First-principles data

1. Heusler GaHfNi2: r²SCAN volume 14 Å³ per atom [measured: volume 13.81 Å³/atom (diffraction)]
2. Ge: the Ge(001) surface with 1 O, 2 P and 2 H added, structure 208d7e: PBEsol energy from the start -2.18 eV
3. ThIrIn (P-62m), (11-21) surface: PET-MAD adsorption energy of whole CH4 by a learned potential, which relaxed the structures -0.46 eV, energy of CH4's fragments side by side by a learned potential, which relaxed the structures -0.15 eV
4. Ba5Pd3Sn2 (Cmcm): r²SCAN+rVV10 energy of formation -0.6 eV per atom